First-principles data

| Formula | Space group | System | Method | Calculated band gap [eV] | observed |
|---|---|---|---|---|---|
| Sr2GaTaO6 | P4/mcc | - | LDA | 3.20 | - |
| Ga2PAs | Pm | Pm order with 44% unlike pairs | GW (G0W0@PBE) | 1.70 | Ga2PAs (alloy, F-43m): band gap = 2.0 eV (300 K) |
| zinc blende ZnTe | - | +1% (001) biaxial strain | GW (G0W0@PBEsol) | 2.13 | unstrained ZnTe (F-43m): band gap = 2.39 eV (2 K) |
| tetragonal CdSnO2 | P4mm | - | HSE06 | 0.81 | - |
| Sn3V2O8 | - | two-dimensional (2D) nanosheet, both in-plane lattice constants changed by +3.6% | HSEsol | 3.16 | - |
| zinc blende ZnO | - | +1.8% [001]/[110] shear strain | r2SCANh | 2.01 | unstrained ZnO (zinc blende, F-43m): band gap = 3.27 eV |
| Pb2SSe | - | two-dimensional (2D) nanosheet, uniaxially strained in-plane by +2%, normal to a shortest lattice vector | LDA | 1.29 | - |
| orthorhombic GeTiO4 | Cmmm | at the lattice parameters of GeSiO4 | HSE06 | 3.22 | - |
| WO2 | R3m | - | LDA | 0.99 | - |
| rhombohedral FeCoO2 | R-3m | - | PBEsol | 0.00 | - |
| tetragonal TiO2 | P42/nmc | - | GW (G0W0@PBE) | 3.83 | TiO2 (anatase, I41/amd): band gap = 3.2 eV |
| PbO | - | two-dimensional (2D) nanosheet, both in-plane lattice constants changed by +0.5% | PBEsol | 2.66 | - |